DFT results

At the GGA-PBEsol level, ScAuGe [P6$_{3}$mc, No. 186] (under an applied pressure of 5 GPa) (remark: doubtful) shows a phonon-limited resistivity at 300 K of 49.9 μΩ cm. As measured, ScAuGe (P63mc) at ambient pressure has a resistivity of 60 μΩ cm (polycrystal, 300 K).

At the r²SCAN level, SrCdSi [P-6m2] shows a phonon-limited resistivity at 300 K of 73.1 μΩ cm.

According to GGA-PBEsol, Au [Fm-3m] has a phonon-limited resistivity at 300 K of 2.4 μΩ cm. Experiment gives it a resistivity of 2.35 μΩ cm (fcc, 293 K).

According to GGA-PBEsol, NbMoCSi [P3m1, No. 156] (cell parameters taken from WMoCSi) (remark: doubtful) has a phonon-limited resistivity at 300 K of 88.2 μΩ cm.

According to GGA-PBEsol, hexagonal TiB$_{2}$ (-1.5% isotropic strain within the (0001) plane) has a phonon-limited resistivity at 300 K of 5.4 μΩ cm. Experimentally, unstrained TiB2 (P6/mmm) has a resistivity of 6.6 μΩ cm (single crystal, 298 K, four-point ac impedance).

According to r²SCAN, rock-salt LaTe (-4.5% isotropic strain within the (111) plane) (remark: doubtful) has a phonon-limited resistivity at 300 K of 23.4 μΩ cm. In experiments on unstrained LaTe (NaCl type, Fm-3m), the resistivity is 50 μΩ cm.

At the r²SCAN level, Zr$_{4}$CN$_{3}$ [Pm-3m, No. 221] shows a phonon-limited resistivity at 300 K of 16.1 μΩ cm.

According to GGA-PBEsol, silver subfluoride (Ag$_{2}$F) has a phonon-limited resistivity at 300 K of 14.1 μΩ cm. In the lab, it shows a resistivity of 90.9 μΩ cm (in the basal plane, 295 K, conductivity, along metallic layers).

According to r²SCAN, fcc Pd (shear strain of +1.12% between the [110] and [001] directions) has a phonon-limited resistivity at 300 K of 9.6 μΩ cm. Measurements on unstrained Pd (Fm-3m) find a resistivity of 10.8 μΩ cm (293 K).

According to GGA-PBEsol, B2 ZrRu [Pm-3m] (+1.5% biaxial strain in the (001) plane) has a phonon-limited resistivity at 300 K of 7.0 μΩ cm.

At the GGA-PBEsol level, rock-salt ZrC (under uniaxial strain of +3% in the [110] direction, other dimensions fixed) shows a phonon-limited resistivity at 300 K of 18.5 μΩ cm. Measurements on unstrained ZrC (Fm-3m) find a resistivity of 63.4 μΩ cm (293 K).

At the GGA-PBEsol level, WMo$_{2}$ [I4/mmm, No. 139] shows a phonon-limited resistivity at 300 K of 5.7 μΩ cm.